[RPBE] rhombohedral BiAgP2Se6 [R-3] (remark: it relaxed far from the starting structure): volume = 36.0 Å³/atom; vs experimental value: volume 25.30 Å³/atom (293 K, diffraction)
[r²SCAN+D4] tetragonal gadolinium lithium fluoride [I41/a]: spin moment of Gd = 6.87 μB
[LAK] rhombohedral vanadium trioxide: spin moment of V = 1.45 μB; vs experimental value: ordered moment 1.2 μB (for V)
[HSEsol] α-lithium metaborate: calculated band gap = 7.37 eV; vs experimental value: optical gap 7.56 eV (vacuum-UV transmission cutoff)
[HSE06, corrected for spin-orbit coupling] M'-yttrium orthotantalate: calculated least direct gap = 6.14 eV; vs experimental value: YTaO4 (C2/c): band gap 5.0 eV (transmittance)
[r²SCAN+rVV10] C15 Pt2Ce: formation energy = -1.10 eV/atom
[r²SCAN0] Cs2CdSn3Se8 [P212121], on the r2SCAN+rVV10 structure: calculated least direct gap = 2.88 eV; vs experimental value: band gap 2.16 eV (orthorhombic)
[revPBE] tetragonal bismuthyl bromide [P4/nmm] (remark: it relaxed far from the starting structure): volume = 29.4 Å³/atom; vs experimental value: volume 20.64 Å³/atom (diffraction)
[rev-vdW-DF2] GdPd [Cmcm]: volume = 22.7 Å³/atom; vs experimental value: volume 22.41 Å³/atom (diffraction)
[r²SCANh] orthorhombic W2BiErO9 [Pnma]: lattice constant a = 31.783 Å, lattice constant b = 5.612 Å, lattice constant c = 3.929 Å; vs experimental value: a = 32.112, b = 5.64, c = 3.958 Å (293 K, diffraction, on the paper's own axes)
[PBE0] FeSb2O4 [P42/mbc]: calculated band gap = 2.80 eV
[B3LYP, Reuss's bound, as under hydrostatic pressure] reedmergnerite (NaSi3BO8): bulk modulus = 66 GPa; vs experimental value: bulk modulus 68.7 GPa (triclinic feldspar, B ordered in T1o, high-pressure powder X-ray diffraction)
[PBEsol] rock-salt barium monotelluride: calculated least direct gap = 1.82 eV
[LDA] tetragonal CsAuBr3 perovskite [I4/mmm]: calculated least direct gap = 0.13 eV; vs experimental value: band gap 1.6 eV
[PBE] MnBr2 [P-3m1]: volume = 31.4 Å³/atom
[B3LYP] Pb5(PO4)3Cl [P63/m]: formation energy = -2.00 eV/atom
[HSE06] tetragonal TlS [I4/mcm]: calculated least direct gap = 1.63 eV; vs experimental value: TlS (α-NaFeO2 type, R-3m): optical gap 1.0 eV (normal conditions, approximate, optical absorption)
[PBE+D3] orthorhombic Au3Tm [Pmmn]: lattice constant a = 4.941 Å, lattice constant b = 6.000 Å, lattice constant c = 5.085 Å; vs experimental value: a = 5.068, b = 6.03, c = 4.93 Å (diffraction, on the paper's own axes)
[AM05] alunite (KAl3S2O14H6): elastic constant C33 = 59.2 GPa, elastic constant C44 = 35.8 GPa, elastic constant C66 = 66.0 GPa
[BEEF-vdW] orthorhombic InBa2SbSe5 [Cmc21]: formation energy = -1.23 eV/atom
[r2SCAN] Bi4Si3O12 [I-43d]: bulk modulus = 65 GPa
[BEEF-vdW] theta-Al13Fe4 [C2/m]: volume = 14.3 Å³/atom
[r²SCAN0] α-BeH2 [Ibam]: isotropic shear modulus = 26.9 GPa, isotropic Young's modulus = 61.0 GPa, isotropic Poisson's ratio = 0.135, elastic constant C11 = 51.2 GPa, elastic constant C12 = 2.5 GPa, elastic constant C13 = 3.0 GPa
[AM05] face-centered cubic nickel: spin moment of Ni = 0.68 μB; vs experimental value: ordered moment 0.6 μB (for Ni, reduced to saturation at 0 K)